DFT results

Formula & Space group & System & experiment & Theory & Mean atomic volume [Å³ per atom] \\
\hline
AgTaS2 & P6_3mc, No. 186 & - & - & vdW-DF-cx & 17.7 \\
Ga2O3 & Cmc2_1, No. 36 & - & Ga2O3 (C2/m): volume = 10.44 Å³/atom (273 K, diffraction) & PET-OMAD-S (machine-learned potential) & 14.4 \\
Hf2SO & P-6m2 & - & - & DFT-PBE & 14.5 \\
Ga3Sb2As & P-4m2, No. 115 & - & - & DFT-PBE & 28.4 \\
SnGeSi2O8 & Pm & 2 + 2 superlattice & - & MACE-MPA-0+D3(BJ) (machine-learned potential) & 9.4 \\
cubic TiSrO3 & - & - & volume = 11.85 Å³/atom (diffraction) & DFT-r2SCAN & 12.0 \\
K2SeBr6 & Fm-3m & - & volume = 30.91 Å³/atom (diffraction) & MACE-MPA-0 (machine-learned potential) & 34.6 \\
rock-salt ScN & Fm-3m & - & volume = 11.46 Å³/atom (diffraction) & DFT-PBE & 11.5 \\
Fe2PtNi & P4/mmm, No. 123 & 1 + 1 superlattice & - & MS2 & 12.4 \\
Ni2Ir2GeSi3 & Pm, No. 6 & - & - & DFT-PBEsol & 13.3 \\
NiLaC2 & Amm2, No. 38 & - & - & r²SCAN+rVV10 & 13.8 \\
BiMg2Li2As & P4mm, No. 99 & 1 + 1 superlattice & - & DFT-PBEsol & 20.0 \\
4H-ZnSe & P63mc & - & ZnSe (F-43m): volume = 22.55 Å³/atom (diffraction) & DFT-PBEsol & 22.3 \\
WSiGe & P4/mmm, No. 123 & 1 + 1 superlattice & - & DFT-PBE & 14.5 \\
vacancy-ordered double perovskite SnCs2Cl6 & - & - & volume = 30.77 Å³/atom (diffraction) & DFT-PBE & 34.4 \\
MgCdZn2O4 & P3m1 & 3 + 3 superlattice & - & SevenNet-0 (machine-learned potential) & 13.4 \\